Relaxed structures from a DFT study of W on As's site in As2Te3 (C2/m)

They can include metastable forms and reference structures, such as a clean host or a free molecule. Learned potentials proposed many of the starting structures, and made any amorphous part.

A periodic cell (As19Te30W, charge +2, net moment 1 μB), relaxed in DD-RSH-CAM:
50
Lattice="-0.8559 0 9.9521 7.3066 -10.0542 0.0239 7.3066 10.0542 0.0239" pbc="T T T"
Te 5.445 -1.979 0.24
Te 5.441 1.939 0.214
Te 5.357 -6.099 0.395
Te 5.336 6.111 0.359
Te 12.644 0.02 0.476
As 10.071 -3.825 1.347
As 2.993 -2.156 1.449
As 10.104 3.93 1.39
As 10.115 0.053 1.479
As 3.011 1.959 1.518
Te 7.297 0.001 2.549
Te 7.351 4.057 2.649
Te 7.435 -4.123 2.739
Te 7.588 8.029 2.841
Te 7.645 -8.065 2.909
Te 3.638 -4.063 3.367
Te 3.783 -0.043 3.429
Te 10.752 -1.974 3.491
Te 10.732 2.038 3.467
Te 3.822 4.043 3.558
As 8.221 -1.996 4.139
As 8.195 2.008 4.118
As 8.469 6.011 4.305
As 8.579 -6.084 4.414
As 1.333 -0.051 4.35
As 4.956 2.342 5.375
As 5.287 -2.185 5.679
As 5.389 -6.11 5.808
As 12.708 0.013 5.844
As 5.24 6.167 5.751
Te 10.206 0.025 6.588
Te 10.182 3.987 6.624
Te 10.064 -3.951 6.682
Te 2.833 -1.976 6.698
Te 2.7 1.936 6.697
Te 6.194 4.079 7.029
Te 6.02 -0.076 7.114
Te 6.31 -4.091 7.265
Te 6.326 -8.071 7.389
Te 6.278 8.07 7.362
W 3.678 -0.023 8.472
As 3.586 -4.219 8.558
As 10.912 -1.888 8.593
As 10.909 1.918 8.609
As 3.519 4.225 8.572
Te 8.334 -1.939 9.607
Te 8.357 1.969 9.596
Te 8.389 6.013 9.621
Te 1.303 0.035 9.694
Te 8.384 -6.027 9.759

A periodic cell (As19Te30W, charge +1, net moment 2 μB), relaxed in DD-RSH-CAM:
50
Lattice="-0.8559 0 9.9521 7.3066 -10.0542 0.0239 7.3066 10.0542 0.0239" pbc="T T T"
Te 5.42 -1.974 0.249
Te 5.438 1.926 0.238
Te 5.382 -6.083 0.396
Te 5.369 6.078 0.364
Te 12.666 0.022 0.478
As 10.103 -3.859 1.342
As 2.934 -2.066 1.429
As 10.156 3.98 1.444
As 10.146 0.061 1.476
As 2.988 1.967 1.491
Te 7.318 -0.011 2.549
Te 7.447 -4.12 2.701
Te 7.397 4.068 2.657
Te 7.566 8.039 2.832
Te 7.618 -8.048 2.88
Te 3.694 -4.089 3.387
Te 3.761 -0.038 3.422
Te 10.778 -2.007 3.483
Te 10.752 1.997 3.49
Te 3.817 4.025 3.518
As 8.251 -2.014 4.123
As 8.214 1.992 4.118
As 1.301 -0.026 4.317
As 8.529 6.023 4.288
As 8.593 -6.068 4.37
As 5.048 2.265 5.371
As 5.294 -2.165 5.67
As 5.264 6.131 5.738
As 5.368 -6.083 5.807
As 12.684 0.014 5.839
Te 10.197 -0.002 6.622
Te 10.174 3.984 6.641
Te 10.101 -3.974 6.684
Te 2.841 -1.983 6.681
Te 2.754 1.93 6.668
Te 6.235 4.046 7.03
Te 6.044 -0.027 7.051
Te 6.316 -4.074 7.271
Te 6.296 8.061 7.333
Te 6.323 -8.059 7.358
W 3.684 0.009 8.445
As 3.604 -4.167 8.583
As 10.933 -1.892 8.609
As 10.907 1.962 8.608
As 3.557 4.204 8.561
Te 8.371 -1.959 9.611
Te 8.38 1.987 9.62
Te 8.4 6.009 9.648
Te 8.398 -6.039 9.7
Te 1.249 0.01 9.705

A periodic cell (As19Te30W, net moment 1 μB), relaxed in DD-RSH-CAM:
50
Lattice="-0.8559 0 9.9521 7.3066 -10.0542 0.0239 7.3066 10.0542 0.0239" pbc="T T T"
Te 5.467 1.815 0.103
Te 5.457 -2.036 0.224
Te 5.372 6.049 0.312
Te 5.331 -6.115 0.429
Te 12.597 0 0.396
As 10.148 -4.037 1.368
As 2.966 -2.052 1.383
As 3.071 1.888 1.378
As 10.094 -0.008 1.455
As 10.114 4.023 1.501
Te 7.387 4.061 2.636
Te 7.469 -4.119 2.704
Te 7.377 -0.042 2.668
Te 7.624 -8.077 2.779
Te 7.547 8.086 2.771
Te 3.649 -4.08 3.352
Te 10.854 -2.001 3.414
Te 3.806 -0.082 3.357
Te 10.812 2.013 3.445
Te 3.81 4.029 3.357
As 8.289 2.024 4.133
As 8.624 -6.095 4.249
As 8.372 -2.062 4.179
As 1.351 -0.031 4.249
As 8.476 6.057 4.22
As 5.363 2.389 5.535
As 5.132 6.2 5.647
As 12.544 0.064 5.742
As 5.347 -6 5.831
As 5.056 -1.798 6.391
Te 9.995 -4.02 6.639
Te 10.069 0.029 6.594
Te 2.983 1.865 6.591
Te 10.138 4.011 6.613
Te 2.455 -2.03 6.719
Te 6.409 0.528 7.139
Te 6.282 4.289 7.104
Te 6.158 8.116 7.217
Te 6.252 -8.072 7.269
Te 6.261 -4.128 7.472
W 3.94 -0.244 8.193
As 3.591 4.096 8.52
As 10.833 -1.957 8.573
As 10.777 1.922 8.566
As 3.581 -4.273 8.665
Te 1.487 -0.031 9.508
Te 8.423 -6.099 9.642
Te 8.287 1.988 9.634
Te 8.335 -2.035 9.656
Te 8.336 5.973 9.678

A periodic cell (As19Te30W, charge -1, net moment 2 μB), relaxed in DD-RSH-CAM:
50
Lattice="-0.8559 0 9.9521 7.3066 -10.0542 0.0239 7.3066 10.0542 0.0239" pbc="T T T"
Te 5.48 1.828 0.075
Te 5.456 -2.041 0.222
Te 5.366 6.055 0.288
Te 5.323 -6.112 0.425
Te 12.619 -0.022 0.407
As 10.141 -4.032 1.325
As 2.971 -2.063 1.377
As 10.105 0.006 1.443
As 3.086 1.859 1.38
As 10.116 4.022 1.506
Te 7.478 -4.119 2.725
Te 7.408 -0.041 2.686
Te 7.411 4.075 2.664
Te 7.665 -8.089 2.774
Te 7.578 8.075 2.836
Te 3.83 4.056 3.343
Te 3.702 -4.073 3.37
Te 10.873 -2 3.389
Te 3.829 -0.085 3.363
Te 10.832 2.009 3.457
As 8.312 2.02 4.146
As 8.652 -6.105 4.243
As 8.406 -2.069 4.194
As 1.38 -0.032 4.292
As 8.543 6.059 4.271
As 5.308 2.354 5.487
As 5.059 6.2 5.629
As 5.322 -5.995 5.847
As 12.518 0.068 5.765
As 5.018 -1.778 6.358
Te 9.94 -4.007 6.649
Te 10.052 0.03 6.604
Te 2.936 1.86 6.57
Te 10.124 3.991 6.628
Te 2.417 -2.064 6.665
Te 6.233 4.267 7.04
Te 6.407 0.571 7.154
Te 6.124 8.095 7.219
Te 6.246 -8.069 7.289
Te 6.235 -4.092 7.463
W 3.935 -0.228 8.162
As 3.598 4.044 8.517
As 10.812 -1.96 8.555
As 10.798 1.954 8.606
As 3.589 -4.234 8.666
Te 1.492 -0.049 9.498
Te 8.424 -6.128 9.636
Te 8.306 -2.01 9.649
Te 8.302 2.007 9.65
Te 8.342 5.982 9.689

A periodic cell (As19Te30W, charge -2, net moment 1 μB), relaxed in DD-RSH-CAM:
50
Lattice="-0.8559 0 9.9521 7.3066 -10.0542 0.0239 7.3066 10.0542 0.0239" pbc="T T T"
Te 5.434 -1.889 0.05
Te 5.435 1.886 0.041
Te 5.434 -5.992 0.299
Te 12.692 -0.002 0.295
Te 5.437 5.996 0.291
As 2.978 -1.96 1.28
As 2.983 1.96 1.281
As 10.165 -0.002 1.351
As 10.268 -4.072 1.474
As 10.264 4.073 1.485
Te 7.645 -8.093 2.812
Te 7.583 -4.038 2.769
Te 7.598 -0.003 2.819
Te 7.58 4.04 2.766
Te 7.642 8.091 2.818
Te 3.906 -0.002 3.304
Te 3.82 -3.981 3.385
Te 11.077 -2.022 3.426
Te 11.072 2.025 3.43
Te 3.824 3.983 3.378
As 8.667 -6.106 4.259
As 8.611 -2.05 4.275
As 1.49 -0.001 4.278
As 8.603 2.046 4.27
As 8.665 6.105 4.266
As 4.931 -5.909 5.597
As 4.93 5.913 5.59
As 12.472 0.004 5.68
As 4.933 1.466 6.141
As 4.937 -1.485 6.154
Te 10.04 0.004 6.615
Te 9.842 -4.036 6.696
Te 2.346 -1.997 6.701
Te 2.351 1.993 6.708
Te 9.842 4.039 6.703
Te 6.037 -7.956 7.119
Te 6.044 -3.941 7.099
Te 6.041 3.939 7.08
Te 6.03 7.962 7.119
Te 6.79 0.009 7.606
W 3.887 -0.008 7.987
As 10.846 -2.002 8.533
As 10.853 2.008 8.547
As 3.611 4.075 8.545
As 3.602 -4.08 8.551
Te 1.456 -0.001 9.437
Te 8.383 -6.029 9.702
Te 8.319 -2.046 9.739
Te 8.327 2.051 9.744
Te 8.376 6.024 9.703

A periodic cell (As19Te30W, charge +1), relaxed in DD-RSH-CAM with forces of up to 0.18 eV/Å left:
50
Lattice="-0.8559 0 9.9521 7.3066 -10.0542 0.0239 7.3066 10.0542 0.0239" pbc="T T T"
Te 5.471 1.83 0.136
Te 5.46 -2.046 0.205
Te 5.386 6.046 0.305
Te 5.303 -6.142 0.413
Te 12.607 0.001 0.396
As 10.129 -3.988 1.315
As 2.961 -2.081 1.35
As 3.102 1.847 1.432
As 10.107 -0.041 1.467
As 10.118 4.052 1.508
Te 7.351 4.041 2.64
Te 7.385 -0.088 2.669
Te 7.486 -4.154 2.752
Te 7.544 8.077 2.773
Te 7.65 -8.119 2.877
Te 3.628 -4.118 3.294
Te 10.881 -2.004 3.407
Te 3.835 -0.162 3.37
Te 10.799 2.001 3.443
Te 3.886 4.03 3.467
As 8.281 1.995 4.138
As 8.397 -2.088 4.207
As 8.426 6.034 4.212
As 8.632 -6.11 4.323
As 1.381 -0.088 4.304
As 5.184 2.468 5.421
As 5.125 6.235 5.646
As 5.375 -6.031 5.842
As 12.595 0.039 5.756
As 5.149 -1.746 6.431
Te 10.104 -0.014 6.577
Te 2.913 1.843 6.629
Te 10.152 3.993 6.595
Te 9.981 -4.019 6.664
Te 2.576 -2.024 6.723
Te 6.233 4.258 7.022
Te 6.244 -8.099 7.306
Te 6.396 0.622 7.271
Te 6.191 8.105 7.257
Te 6.275 -4.173 7.501
W 3.986 -0.21 8.205
As 10.759 1.865 8.525
As 3.58 4.112 8.536
As 3.594 -4.285 8.638
As 10.871 -1.951 8.57
Te 1.523 -0.022 9.532
Te 8.349 -2.045 9.645
Te 8.211 1.859 9.55
Te 8.434 -6.124 9.709
Te 8.329 5.966 9.652

A periodic cell (As19Te30W, charge -1), relaxed in DD-RSH-CAM:
50
Lattice="-0.8559 0 9.9521 7.3066 -10.0542 0.0239 7.3066 10.0542 0.0239" pbc="T T T"
Te 5.447 1.822 0.084
Te 5.467 -1.992 0.21
Te 5.384 6.024 0.299
Te 5.403 -6.109 0.411
Te 12.609 -0.043 0.384
As 3.024 1.882 1.317
As 10.198 -4.096 1.406
As 2.991 -2.041 1.406
As 10.093 -0.011 1.415
As 10.169 4.047 1.518
Te 7.486 -4.105 2.704
Te 7.405 -0.036 2.703
Te 7.46 4.075 2.66
Te 7.598 -8.112 2.792
Te 7.564 8.084 2.794
Te 3.787 4.008 3.341
Te 3.712 -4.042 3.42
Te 10.88 -2.008 3.417
Te 3.822 -0.059 3.393
Te 10.878 2.006 3.474
As 8.346 2.032 4.147
As 8.606 -6.098 4.236
As 8.405 -2.075 4.203
As 1.361 -0.04 4.259
As 8.556 6.09 4.263
As 5.494 2.338 5.58
As 4.98 6.158 5.589
As 12.432 0.06 5.701
As 5.334 -6.043 5.804
As 4.885 -1.522 6.269
Te 9.993 0.03 6.635
Te 3.042 1.854 6.572
Te 9.868 -4.041 6.653
Te 10.133 3.998 6.652
Te 2.313 -2.07 6.874
Te 6.241 4.33 7.095
Te 6.067 8.077 7.109
Te 6.217 -8.136 7.254
Te 6.237 -4.066 7.257
Te 6.456 0.49 7.251
W 3.908 -0.25 8.156
As 3.592 4.049 8.504
As 3.701 -4.233 8.634
As 10.805 -1.973 8.563
As 10.809 1.941 8.58
Te 1.454 -0.073 9.502
Te 8.424 -6.119 9.643
Te 8.32 -2.035 9.674
Te 8.321 2.045 9.683
Te 8.42 5.978 9.707

A periodic cell (As19Te30W, charge -3, net moment 2 μB), relaxed in DD-RSH-CAM:
50
Lattice="-0.8559 0 9.9521 7.3066 -10.0542 0.0239 7.3066 10.0542 0.0239" pbc="T T T"
Te 5.426 -1.899 0.086
Te 5.428 1.898 0.082
Te 5.407 -5.973 0.33
Te 5.411 5.98 0.328
Te 12.675 -0.002 0.383
As 2.948 -1.969 1.261
As 2.952 1.966 1.263
As 10.139 -0.001 1.365
As 10.248 -4.069 1.474
As 10.244 4.073 1.477
Te 7.536 -8.044 2.729
Te 7.474 -4.069 2.698
Te 7.459 -0.003 2.716
Te 7.472 4.068 2.698
Te 7.532 8.041 2.736
Te 3.752 -0.001 3.301
Te 3.734 -3.991 3.398
Te 10.933 -2.015 3.447
Te 10.929 2.018 3.448
Te 3.737 3.992 3.397
As 8.561 -6.081 4.212
As 8.451 -2.039 4.184
As 1.303 0 4.154
As 8.448 2.039 4.181
As 8.561 6.081 4.218
As 5.127 -5.923 5.721
As 5.124 5.923 5.716
As 12.708 0 5.871
As 5.056 1.39 6.15
As 5.057 -1.404 6.161
Te 10.215 0.003 6.589
Te 9.979 -4.023 6.676
Te 2.455 -2 6.661
Te 2.463 2 6.666
Te 9.982 4.023 6.678
Te 6.124 -3.918 7.145
Te 6.123 3.916 7.132
Te 6.17 -7.91 7.261
Te 6.162 7.911 7.262
Te 6.862 0.004 7.657
W 3.933 -0.004 8.027
As 3.566 -4.05 8.489
As 3.573 4.048 8.49
As 10.888 -2.025 8.573
As 10.893 2.027 8.582
Te 1.46 -0.001 9.4
Te 8.358 -6.01 9.655
Te 8.35 -2.073 9.708
Te 8.357 2.075 9.709
Te 8.351 6.008 9.653

A periodic cell (As19Te30W, charge -3), relaxed in DD-RSH-CAM:
50
Lattice="-0.8559 0 9.9521 7.3066 -10.0542 0.0239 7.3066 10.0542 0.0239" pbc="T T T"
Te 5.377 -6.004 0.309
Te 12.636 0.001 0.326
Te 5.382 6.009 0.308
As 3.038 -1.937 1.242
As 3.038 1.943 1.239
As 10.102 -0.001 1.36
As 10.218 -4.082 1.492
As 10.212 4.086 1.492
Te 7.665 -8.08 2.829
Te 7.547 -4.078 2.828
Te 7.542 4.072 2.826
Te 7.662 8.083 2.824
Te 7.547 -0.007 2.868
Te 3.938 -0.002 3.264
Te 3.832 -3.994 3.391
Te 11.038 -2.027 3.421
Te 11.033 2.025 3.421
Te 3.841 3.991 3.394
As 8.686 -6.139 4.297
As 8.578 -2.059 4.291
As 1.528 0.004 4.277
As 8.573 2.056 4.287
As 8.678 6.144 4.293
As 4.915 -5.926 5.587
As 4.918 5.924 5.584
As 12.523 0.003 5.707
As 5.017 -1.478 6.172
As 5.017 1.477 6.173
Te 10.076 0 6.581
Te 9.821 -4.046 6.703
Te 2.353 -1.968 6.663
Te 2.351 1.961 6.659
Te 9.819 4.043 6.702
Te 6.046 -4.031 7.1
Te 6.05 4.029 7.1
Te 6.033 7.958 7.147
Te 6.032 -7.952 7.15
Te 6.852 -0.003 7.58
W 3.967 0 7.931
As 3.563 -4.094 8.509
As 3.573 4.093 8.515
As 10.837 -2.025 8.557
As 10.835 2.029 8.562
Te 1.53 0 9.388
Te 8.359 -6.047 9.681
Te 8.31 -2.074 9.738
Te 8.307 2.065 9.739
Te 8.354 6.044 9.681
Te 4.618 -1.882 9.955
Te 4.621 1.883 9.957

A periodic cell (As19Te30W, net moment 3 μB), relaxed in DD-RSH-CAM:
50
Lattice="-0.8559 0 9.9521 7.3066 -10.0542 0.0239 7.3066 10.0542 0.0239" pbc="T T T"
Te 5.451 1.832 0.132
Te 5.453 -2.071 0.253
Te 5.393 6.023 0.296
Te 5.344 -6.109 0.408
Te 12.643 -0.006 0.407
As 10.154 -3.993 1.303
As 2.938 -2.076 1.374
As 3.054 1.885 1.43
As 10.138 -0.004 1.457
As 10.127 4.003 1.491
Te 7.426 -0.077 2.678
Te 7.406 4.033 2.655
Te 7.67 -8.076 2.842
Te 7.523 -4.138 2.762
Te 7.558 8.066 2.811
Te 3.652 -4.105 3.346
Te 10.919 -2.019 3.387
Te 3.824 -0.109 3.377
Te 3.889 4.015 3.433
Te 10.833 1.987 3.451
As 8.316 1.984 4.146
As 8.453 -2.077 4.202
As 8.495 6.034 4.248
As 8.685 -6.103 4.32
As 1.366 -0.053 4.294
As 5.234 2.307 5.426
As 5.118 6.137 5.662
As 5.309 -5.979 5.823
As 12.588 0.057 5.779
As 4.983 -1.755 6.247
Te 10.12 0.002 6.611
Te 2.899 1.858 6.578
Te 10.132 3.978 6.618
Te 9.994 -4.008 6.66
Te 2.411 -2.082 6.722
Te 6.24 4.15 7.046
Te 6.361 0.427 7.242
Te 6.175 8.067 7.249
Te 6.258 -8.032 7.301
Te 6.2 -3.982 7.401
W 3.86 -0.214 8.23
As 3.605 4.032 8.532
As 10.87 -1.966 8.571
As 10.818 1.953 8.586
As 3.591 -4.218 8.661
Te 1.431 -0.012 9.559
Te 8.3 1.961 9.62
Te 8.435 -6.116 9.656
Te 8.344 -2.031 9.653
Te 8.346 5.97 9.675

A periodic cell (As19Te30W, charge +2, atomic moments summing to 0.9 μB), relaxed in r2SCAN+rVV10:
50
Lattice="-0.8559 0 9.9521 7.3066 -10.0542 0.0239 7.3066 10.0542 0.0239" pbc="T T T"
Te 5.44 -1.929 0.218
Te 5.444 1.983 0.241
Te 5.341 -6.112 0.378
Te 5.37 6.102 0.403
Te 12.654 -0.021 0.485
As 10.058 3.822 1.342
As 10.103 -3.927 1.394
As 2.985 2.159 1.448
As 3.002 -1.961 1.521
As 10.117 -0.052 1.48
Te 7.29 -0.002 2.576
Te 7.345 -4.046 2.656
Te 7.418 4.112 2.749
Te 7.555 -8.029 2.841
Te 7.615 8.067 2.913
Te 3.769 0.044 3.431
Te 3.633 4.062 3.37
Te 3.822 -4.043 3.546
Te 10.745 -2.039 3.47
Te 10.761 1.975 3.485
As 8.203 -2.012 4.137
As 8.226 1.996 4.157
As 8.46 -6.024 4.308
As 1.315 0.053 4.347
As 8.568 6.088 4.411
As 4.962 -2.353 5.369
As 5.306 2.194 5.672
As 5.258 -6.167 5.76
As 12.706 -0.009 5.829
As 5.394 6.115 5.795
Te 10.177 -3.986 6.617
Te 10.2 -0.022 6.589
Te 2.71 -1.939 6.704
Te 2.844 1.968 6.701
Te 10.07 3.949 6.682
Te 6.215 -4.076 7.033
Te 6.023 0.075 7.127
Te 6.329 4.103 7.251
Te 6.3 -8.08 7.357
Te 6.34 8.079 7.372
W 3.682 0.023 8.473
As 3.516 -4.231 8.58
As 10.911 -1.919 8.606
As 10.919 1.888 8.595
As 3.585 4.228 8.558
Te 8.379 -6.007 9.616
Te 8.349 -1.973 9.581
Te 8.332 1.931 9.591
Te 1.305 -0.041 9.672
Te 8.368 6.024 9.743
